First-principles data

Experimentally, unstrained HfS3 (ZrSe3 type, P21/m) has an optical gap of 1.95 eV (diffuse reflectance spectroscopy). We ran SOGGA11-X on hafnium trisulfide in P21/m (ε_[010] = +3%, uniaxial) and found that its calculated band gap Eg is 3.88 eV. Experiment gives FeZr2 (I4/mcm) a band gap of 0 eV (C16, a metal, no gap). When FeZr2 in I4/mcm is calculated with HISS, the calculated band gap Eg is 0.00 eV. When BeInAlTeSe3 in P1 is calculated with DFT (r2SCAN), the B0 is 44 GPa. When CuInS2 (I-42d) at ambient pressure is measured, the volume is 21.20 Å³/atom (diffraction). When roquesite (copper indium sulfide) (pressure: 4.5 GPa) is calculated with PET-MAD-S 1.6 (machine-learned potential), the volume per atom is 20.1 Å³/atom.